[PBEsol, at 300 K with vibrations] CaLu2O4 in Fd-3m: atomic volume at 300 K with phonon contributions (PBEsol) = 14.88 A^3/atom [expt.: CaLu2O4 (Pnma): volume = 13.29 Å³/atom (diffraction)]
[PBEsol, at 300 K with vibrations] Cs3F5Sn in Pm: atomic volume at 300 K with phonon contributions (PBEsol) = 25.83 A^3/atom
[PBEsol, at 300 K with vibrations] BeCN2 in I-4m2: atomic volume at 300 K with phonon contributions (PBEsol) = 9.53 A^3/atom
[PBEsol, at 300 K with vibrations] B7MoTiV in R-3m: atomic volume at 300 K with phonon contributions (PBEsol) = 8.23 A^3/atom
[PBEsol, at 300 K with vibrations] Sc2FeRh4SiB2 in P4/mbm: atomic volume at 300 K with phonon contributions (PBEsol) = 12.27 A^3/atom
[PBEsol, at 300 K with vibrations] B4CrGd in Cmmm: atomic volume at 300 K with phonon contributions (PBEsol) = 9.76 A^3/atom